{"compound": "ordered AlSb₀.₅As₀.₅", "space_group": "P4̄m2", "method": "HSEsol", "calculated min. direct gap [eV]": 1.28, "calculated band gap including spin-orbit coupling [eV]": 1.09, "crystal density [g/cm^3]": 4.08}
{"compound": "CaAl₄(101) surface", "space_group": "I4/mmm", "method": "r2SCAN+rVV10", "specific surface energy [J/m^2]": 0.97}
{"compound": "europium tribromide", "space_group": "Cmcm", "method": "r2SCAN+rVV10", "remark": "the magnetic order is undecided", "magnetization M [μB per atom]": 1.51}
{"compound": "Ni2Ga2Ge", "space_group": "P-3m1", "system": "(01-12) surface, no spin", "method": "r2SCAN meta-GGA", "work function Φ [eV]": 4.77}
{"compound": "MnFeGa", "space_group": "Pnma", "method": "r2SCAN meta-GGA", "formation energy from the elements [eV atom⁻¹]": -0.16}
{"compound": "ilmenite-type zinc tin trioxide", "space_group": "R3̄", "method": "HSE06 hybrid DFT", "calculated band gap [eV]": 3.38, "lab value": "optical gap 3.7 eV (at an unstated temperature, by optical absorption)"}
{"compound": "VCoGe", "space_group": "Pnma", "method": "r2SCAN meta-GGA", "crystal density [g/cm^3]": 7.78, "E_compound − E_competing phases [meV/atom]": 98, "cohesive energy [eV atom⁻¹]": 4.69, "DOS at the Fermi level [per eV per atom]": 0.24}
{"compound": "tetragonal Ruddlesden-Popper Sr3Hf2O7", "space_group": "I4/mmm", "method": "r2SCAN meta-GGA", "crystal density [g/cm^3]": 6.89, "cohesive energy [eV atom⁻¹]": 6.68}
{"compound": "ZrSnO₄(112) surface", "space_group": "I4₁/a", "method": "r2SCAN+rVV10", "specific surface energy [J/m^2]": 1.55}
{"compound": "Pt₂Ga₃(011̄1) surface", "space_group": "P3̄m1", "method": "the study of adsorption in HSE06 (starting from r2SCAN's structures)", "CO adsorption energy (HSE06) [eV]": -0.798}
{"compound": "LaNbO4", "space_group": "I41/a", "method": "r2SCAN meta-GGA", "εs": 16.8, "lab value": "LaNbO4 (C2/c): static permittivity 19.3 (microwave dielectric ceramic)"}
{"compound": "Sr₂NdTaO₆(101̄) surface", "space_group": "P2₁/c", "method": "r2SCAN meta-GGA", "CO adsorption energy at a metal or metalloid cation site [eV]": -0.38}
{"compound": "ZrS", "space_group": "P63/mmc", "system": "(20-21) surface", "method": "r2SCAN+rVV10", "work function Φ [eV]": 3.64}
{"compound": "Cu₃O₂(BO₃)", "space_group": "P2₁/c", "method": "r2SCAN meta-GGA", "bulk modulus [GPa]": 68}
{"compound": "BaMn₂Ru₄O₁₁", "space_group": "P6₃mc", "method": "r2SCAN meta-GGA", "bulk modulus [GPa]": 157}
{"compound": "Zr₄N₃(311̄) surface", "space_group": "C2/m", "method": "r2SCAN meta-GGA", "remark": "on (31−1), next to Zr", "dissociative chemisorption energy of H₂O with fragments on neighbouring sites at the r²SCAN level [eV]": -2.69}
{"compound": "Fe3NiSi", "space_group": "R3m", "method": "r2SCAN meta-GGA", "magnetization M [μB per atom]": 1.63}
{"compound": "Ni₃AlO₆", "space_group": "P3̄m1", "method": "r2SCANh", "remark": "the magnetic order is undecided", "maximum magnetic moment on an individual atom [Bohr magnetons]": 1.67, "magnetization [T]": 0.30, "FM stabilisation energy against the most favourable competing order [meV per magnetic atom]": -8}
{"compound": "Ba₈ZrNb₁₉O₃₆", "space_group": "P4/mmm", "method": "r2SCAN meta-GGA", "shear modulus [GPa]": 115, "E [GPa]": 288}
{"compound": "Hf₇SnO₁₆(011̄) surface", "space_group": "P1", "method": "r2SCAN meta-GGA", "specific surface energy [J/m^2]": 1.44}
{"compound": "Nb₅Pd₄P₄", "space_group": "I4/m", "method": "r2SCAN, Reuss's bound at 300 K", "r2SCAN Reuss-averaged bulk modulus at 300 K [GPa]": 190.7}
{"compound": "ScNiGa₂", "space_group": "Cmcm", "method": "r2SCAN meta-GGA", "crystal density [g/cm^3]": 6.60, "E_compound − E_competing phases [meV/atom]": -44, "cohesive energy [eV atom⁻¹]": 4.28, "DOS at the Fermi level [per eV per atom]": 0.36}
{"compound": "BaCaGdNbO₆", "space_group": "P222", "method": "r2SCAN meta-GGA", "remark": "the magnetic order is undecided", "maximum magnetic moment on an individual atom [Bohr magnetons]": 6.83, "magnetization [T]": 0.56, "FM stabilisation energy against the most favourable competing order [meV per magnetic atom]": 0.0}
{"compound": "CaCu5-type LaNi5", "space_group": "P6/mmm", "method": "r2SCAN meta-GGA", "degree of elongation of the equilibrium particle shape": 1.09, "equilibrium morphology flatness": 1, "percentage area of the main crystallographic form in the equilibrium habit [%]": 33, "weighted surface energy of the Wulff shape [J/m^2]": 1.865, "E_f of a 5 nm nanoparticle [eV atom⁻¹]": -0.034, "sphericity (Wulff construction)": 0.97}
{"compound": "DyPt₂In(101̄0) surface", "space_group": "P6₃/mmc", "method": "r2SCAN meta-GGA", "specific surface energy [J/m^2]": 1.39}
{"compound": "BaO₃(010) surface", "space_group": "Aea2", "method": "r2SCAN+rVV10", "remark": "about 0.9 eV less on a face of like energy", "semilocal EA [eV]": 1.82, "ionisation potential from a semi-local functional [eV]": 4.86}
{"compound": "BiIn2GaS6", "space_group": "P21/m", "method": "a fit to the RPA's screening (on r2SCAN's bands)", "reciprocal screening length [Å⁻¹]": 1.24}
{"compound": "Lu₂ZrO₅", "space_group": "P1̄", "method": "r2SCAN meta-GGA", "mean atomic volume [A^3/atom]": 13.0}
{"compound": "NiMnV₄O₁₂(310) surface", "space_group": "C2", "method": "r2SCAN+U", "specific surface energy [J/m^2]": 0.60}
{"compound": "Sc₃Si₂", "space_group": "P4/mbm", "method": "r2SCAN meta-GGA", "remark": "the magnetic order is undecided", "maximum magnetic moment on an individual atom [Bohr magnetons]": 0.14, "magnetization [T]": 0.07, "abs((N_↑ − N_↓)/(N_↑ + N_↓)) at EF [%]": 9, "FM stabilisation energy against the most favourable competing order [meV per magnetic atom]": 2}
{"compound": "BaPd₄P₂", "space_group": "Cmmm", "method": "r2SCAN meta-GGA", "magnetization M [μB per atom]": 0.00}
{"compound": "ZrHg2", "space_group": "I4/mmm", "method": "r2SCAN meta-GGA", "bulk modulus [GPa]": 91}